tetragonal Sr2Pb2Sb2O (I4mm) by TM => volume 28.5 Å³ per atom
Zr3CoSi3 (C2/m), neutral Zr vacancy (8-fold site), 42-atom cell by hybrid DFT (HSE06) => density of states within about 0.4 eV of the Fermi level 0.407 states/eV per atom
La4RuCu3 (Pmm2) by DFT (r2SCAN) => energy of formation -0.19 eV per atom
hexagonal Lu2O2Se (P63/mmc), Lu_i^0, 30-atom host supercell, chemical potentials taken from the elemental phases by DFT-PBEsol => defect formation energy 4.75 eV
Sn2BiSbSe5 (Cm) by TM (remark: doubtful: it includes the strain energy of another functional's geometry) => energy of formation -0.35 eV per atom
tetragonal Mg2TaPd9 (P4/mmm), Zn_Mg, on 1 of 8 sublattice sites by rev-vdW-DF2 => density of states within about 0.4 eV of the Fermi level 0.700 states/eV per atom
Ag5In2Sn2 (P-1), (010) surface, 5.1 Å film by HISS => work function 4.17 eV
Nb2Ru6B (Fm-3m) by PET-OMat-S (machine-learned potential) => shear modulus (Hill average) 123.2 GPa, Young's modulus (Hill average) 320.1 GPa, elastic constant C11 388.9 GPa, elastic constant C12 204.2 GPa, elastic constant C44 149.4 GPa, Poisson's ratio (Hill average) 0.299
orthorhombic InAl5P6 (C222), In_i^0, 24-atom host supercell, chemical potentials taken from the elemental phases by DFT-PBEsol => defect formation energy 3.75 eV
tetragonal Cd2OTe (I-42d) by SevenNet-l3i5 (machine-learned potential) => volume 24.7 Å³ per atom
chalcopyrite AgInTe2, Mo_Ag, dopant: Mo, 10% by DFT (r2SCAN) (remark: doubtful: the moment doesn't fit the electron count, so bands are partly filled on this k-mesh) => net spin moment of the cell 0.750 μB, largest spin moment on one atom 0.401 μB
scheelite HfGeO4 by hybrid DFT (HSE06) => calculated widest gap near the Fermi level 6.178 eV, calculated gap between filled and empty levels 6.178 eV
orthorhombic Cu2SiSeTe2 (Cmc21), (110) facet, 12.1 Å thick film by PET-OMat-S+D3(BJ) (machine-learned potential) => surface energy 0.45 J/m²
Ga2Te5 (I4/m), Rh substituting for Ga, 1 in 8 by GW (G0W0@r2SCAN) => calculated widest gap near the Fermi level 1.094 eV, calculated gap between filled and empty levels 1.094 eV [experiment: Ga2Te5 (I4/m): smallest direct gap = 1.36 eV (film, optical absorption corrected for scattering)]
rhombohedral PbRu2TiO6 (R3), Ga_Pb, on 1 of 4 sublattice sites by hybrid DFT (HSE06) => density of states within about 0.4 eV of the Fermi level 0.032 states/eV per atom, spin polarisation near the Fermi level -40.43 %, net spin moment of the cell 7 μB, largest spin moment on one atom 0.730 μB
trigonal KAgZrF6 (P312), He_i^0, 27-atom host supercell, chemical potentials taken from the elemental phases by DFT-PBEsol => defect formation energy 0.08 eV
Be4CoAl (F-43m), Ni substituting for Co, 1 in 8 by DFT (LDA) (remark: doubtful) => net spin moment of the cell 0.001 μB, largest spin moment on one atom 0.000 μB
monoclinic SiTeS (C2) by PBEsol+D3 => calculated band gap 0.62 eV
bcc V, (111) facet, 16.2 Å thick film by DFT (r2SCAN) => work function 3.90 eV [experiment: V (Im-3m): work function = 4.1 eV]
tetragonal MnPd4Al5 (P4/mmm), (110) facet, 8.5 Å thick film by DFT-PBEsol => net moment 0.28 μB per atom
monoclinic SrWO4 (C2/c), Ti_Sr, on 1 of 4 sublattice sites by DFT-PBEsol => net spin moment of the cell 1.999 μB
monoclinic Ba2CoB2O6 (C2/m), (010) facet, 7.9 Å thick film by HISS (remark: not the ground state) => electron affinity 1.45 eV
Hf3Zr3TaN8 (R-3m), neutral N vacancy (5-fold site), 30-atom cell, from the pure elements by r2SCAN+SOC (remark: doubtful: it includes the strain energy of another functional's geometry) => defect formation energy 3.46 eV
triclinic Pd3Ag7 (P-1), Pt_Ag (site 3 of 4), on 1 of 21 sublattice sites by DFT-PBEsol => substitution energy 0.09 eV
orthorhombic LaCrS3 (Pnma), (001) facet, 19.4 Å thick film by PBEsol+U (remark: doubtful: it includes the strain energy of another functional's geometry) => surface energy 0.83 J/m²
orthorhombic Mn3Fe2Co (Cmm2) by MEAM (force field) => lowest optical phonon at the zone centre (negative if imaginary) 41.61 cm⁻¹
monoclinic Sr19YAg8Zn4 (Cm) by DFT (r2SCAN) => density of states within about 0.4 eV of the Fermi level 0.791 states/eV per atom
orthorhombic Hf5In3 (Cmmm) by r2SCAN+SOC => density of states within about 0.4 eV of the Fermi level 0.758 states/eV per atom
tetragonal Sc5Ir4Ga (P4/mmm) by DFT-PBEsol => lattice constant a 3.209 Å, lattice constant c 16.12 Å
Sb6Se2Te7 (Cm), sheet, 1 layer by mTASK (remark: doubtful) => ionization potential 4.79 eV
tetragonal Mg5S4Se (I4/mmm), (100) facet, 5.6 Å thick film by hybrid DFT (HSE06) => mean distance to the nearest neighbour 2.551 Å, distance between the film's outermost nuclei 3.935 Å, shortest distance between two atoms 2.488 Å
AgAlTe2 (I-42d), Ru substituting for Ag, 10% Ru by DFT (r2SCAN) => net spin moment of the cell 3 μB, largest spin moment on one atom 2.111 μB